First-principles data

Formula  Space group  Case  Theory  Remark  Result  lab value
Fe-Pt-Ni compound Fe₂PtNi  Pmmm  -  PET-OMat-S (machine-learned potential)  -  Hill shear modulus 84.36 GPa; E_Hill 218.4 GPa  -
ordered W₀.₅Mo₀.₅S₂  Cm  -  r2SCAN+D3(BJ)  -  mean spacing of neighbouring layers 6.159 Å  -
aluminum vanadium carbide AlVC₂  P6₃mc  -  PBEsol  -  computed lowest direct band-gap energy E_dir 0.816 eV  -
(001)-oriented lutetium orthotantalate surface  P2/c  d_slab = 7.9 Å  PBE  -  electron affinity χ 3.1 eV  -
indium copper gallium oxide InCuGa₂O₄  P6̄m2  -  PBEsol  -  computed highest occupied to lowest unoccupied eigenvalue gap 0.000 eV  -
(100)-oriented ordered W₀.₅Mo₀.₅Si₂ surface  C2/m  d_slab = 7.8 Å  PET-OMAD-S (machine-learned potential)  -  surface energy σ 2.4 J/m²  -
VNbO4  Imm2  (100) surface, 5.9 Å film  PBEsol  -  DOS within ~0.2 eV of EF 0.372 states/eV per atom; spin polarization ratio near the Fermi energy 90.91 %; maximum local spin moment 1.143 μ_B  -
titanium molybdenum nitride TiMoN₂  -  thin (101̄0)-oriented layer, about 7 Å thick, with arsenic in place of the outermost nitrogen  PW91  -  DOS within ~0.2 eV of EF 0.652 states/eV per atom  -
titanium niobium silicide TiNbSi₄  F222  (110) surface, d_slab = 4.1 Å  LDA  -  DOS within ~0.2 eV of EF 0.769 states/eV per atom  -
copper indium oxide  R3m  -  PBEsol  -  unit-cell parameter a 3.426 Å; c 15.88 Å; calculated density 6.491 g/cc; average distance from each atom to its closest neighbor 2.049 Å; minimum distance between any two atoms 1.991 Å  -
layered hexagonal aluminium nitride  -  nitrogen-site sulfur (SN), 1 of 24 replaced  r2SCAN  doubtful  substitution energy 6.5 eV  -
TaNbCN  R3m  (11-20) surface, 9.4 Å film  PBEsol  -  surface energy σ 3.0 J/m²  -
EuS  Fm-3m  (110) surface, 6.1 Å film  HSE03  -  net magnetic moment μ 3.5 Bohr magnetons per atom  -
tetrataenite (NiFe)  -  (110) surface, d_slab = 10.7 Å  PBEsol  -  net magnetic moment μ 1.7 Bohr magnetons per atom  -
(112̄0)-oriented PbAs₂O₆ surface  P3̄1m  d_slab = 5.0 Å  PBE  -  computed band gap 3.3 eV  -
Si₂CGe  P3m1  -  GFN1-xTB (tight binding)  -  DOS within ~0.4 eV of EF 0.147 states/eV per atom  -
monoclinic Ga2S3  Cc  (010) surface, 9.5 Å film  PBE0@PBE  -  computed band gap 3.8 eV  bulk Ga2S3 (monoclinic, Cc): band gap = 3.05 eV (single crystal, 300 K, thermoreflectance)
zirconium tin sulfide ZrSn₂S₆  C2/m  two-dimensional crystal, 1-layer-thick film  rev-vdW-DF2  -  electron affinity χ 5.9 eV  -
cadmium tin fluoride CdSnF₆  R3̄  neutral tin-on-cadmium antisite (SnCd), supercell size: 32 atoms, reference: pure elements  PBEsol  doubtful: it includes the strain energy of another functional's geometry  energy of formation -0.3 eV  -
(110)-oriented cubic boron monoarsenide surface  F4̄3m  d_slab = 8.4 Å  PBEsol  -  surface energy σ 1.7 J/m²  -
ordered Na₀.₅Li₀.₅Ga₄  C2/m  neutral lithium self-interstitial (Liᵢ), 30-atom simulation cell  PBE  -  DOS within ~0.4 eV of EF 0.209 states/eV per atom  -
Fe5Ni  Cmmm  (010) surface, 5.9 Å film  PBEsol  -  net magnetic moment μ 2.3 Bohr magnetons per atom  -
(100)-oriented rutile tin(IV) oxide surface  -  d_slab = 9.5 Å  PBEsol  -  average distance from each atom to its closest neighbor 2.039 Å; vertical distance between the film's topmost and bottommost nuclei 9.305 Å; minimum distance between any two atoms 2.012 Å  -
Ge2SiN4  I-42d  S substituting for N, 1 in 16  PBE  -  substitution energy 3.1 eV  -